Computed values

Calculations on Co2FeGa (Pm-3m) with PBE yield an atomic volume of 11.8 Å³/atom. In the lab, Co2FeGa (Fm-3m) shows a volume of 11.80 Å³/atom (diffraction).
Calculations on CrVO4-type TlPO4 with PBE yield an atomic volume of 13.8 Å³/atom. Experiment gives it a volume of 12.73 Å³/atom (diffraction).
Calculations on HfCo2Be3 (P6/mmm) with PBE yield an atomic volume of 11.1 Å³/atom.
With r2SCAN, we obtain for BaMn3CuP3 (Cmmm) an atomic volume of 18.8 Å³/atom.
Calculations on LiAgTe2F10 (P-1) with HSE06+D3 yield an atomic volume of 15.0 Å³/atom.
Calculations on Ce2RhIn8 (P4/mmm) with PBE yield an atomic volume of 24.9 Å³/atom. In the lab, it shows a volume of 24.25 Å³/atom (298 K, diffraction).
With r2SCAN, we obtain for La2AsTe (R-3m) (spin-restricted) an atomic volume of 31.9 Å³/atom.
Calculations on CsVF3 (R-3m) with r2SCAN yield an atomic volume of 17.0 Å³/atom.